First-principles data

monoclinic CsK3S6 [Cm, No. 8]; DFT (PBEsol); volume 27.7 Å³/atom
tetragonal HfZr3O8 [I-42m, No. 121]; PET-OMAD-S (machine-learned potential); volume 11.0 Å³/atom
rhombohedral Ga3Al2P5 [R3m, No. 160]; DFT (PBE); volume 20.9 Å³/atom
triclinic Na4CuPdF8 [P-1, No. 2]; vdW-DF-C09; volume 12.6 Å³/atom
CsCl-type caesium iodide [Pm-3m, No. 221]; PBEsol+D3; volume 45.3 Å³/atom [expt.: volume 47.62 Å³/atom (diffraction)]
tetragonal SnGeO2 [P4mm, No. 99]; rVV10; volume 16.8 Å³/atom
rhombohedral Sb2SSeTe [R3m, No. 160]; PET-OMAD-S+D3(BJ) (machine-learned potential); volume 25.4 Å³/atom
HfZr4N5 [Immm]; PET-MAD-S 1.6 (machine-learned potential); volume 12.1 Å³/atom
HfVS4 [P2/m]; PBE+D3(BJ); volume 18.8 Å³/atom
rhombohedral In2PSb [R-3m, No. 166]; DFT (PBEsol); volume 23.8 Å³/atom
HgZnTeSe [P3m1]; Stillinger-Weber (force field); volume 27.7 Å³/atom
cubic Rh3Pt [Pm-3m, No. 221]; PET-OMat-S (machine-learned potential); volume 14.4 Å³/atom
monoclinic TaNbO5 [Cm, No. 8]; SevenNet-l3i5 (machine-learned potential); volume 14.4 Å³/atom
orthorhombic Li2MnFeAs2O8 [Pmc2_1, No. 26]; CHGNet 0.3.0 (machine-learned potential) (remark: not the ground state); volume 11.9 Å³/atom
cubic zirconium oxide; rigid-ion Morse (force field); volume 11.0 Å³/atom [expt.: volume 11.34 Å³/atom (diffraction)]
cubic Na4ClF3 [Pm-3m, No. 221]; DFT (PBEsol); volume 15.4 Å³/atom
B11 TiCu; DFT (PBE); volume 14.4 Å³/atom [expt.: volume 14.22 Å³/atom (diffraction)]
rock-salt SnSe [Fm-3m]; SevenNet-l3i5 (machine-learned potential); volume 27.8 Å³/atom [expt.: volume 27.27 Å³/atom (diffraction)]
NaH [Fm-3m]; DFT (PBEsol); volume 13.7 Å³/atom [expt.: volume 14.53 Å³/atom (diffraction)]
orthorhombic Cs2Pt3S2Se2 [Fmm2, No. 42]; DFT (PBEsol); volume 27.5 Å³/atom
monoclinic Pb2WO5 [C2/m, No. 12]; DFT (PBE); volume 18.8 Å³/atom
cubic perovskite calcium metastannate [Pm-3m, No. 221]; PW91; volume 13.3 Å³/atom [expt.: volume 12.28 Å³/atom (diffraction)]
O'3-sodium nickel dioxide [C2/m, No. 12]; PET-OMat-S (machine-learned potential); volume 10.2 Å³/atom [expt.: volume 9.98 Å³/atom (diffraction)]
tetragonal ZnHgTe2 [P-4m2, No. 115]; RPBE; volume 34.9 Å³/atom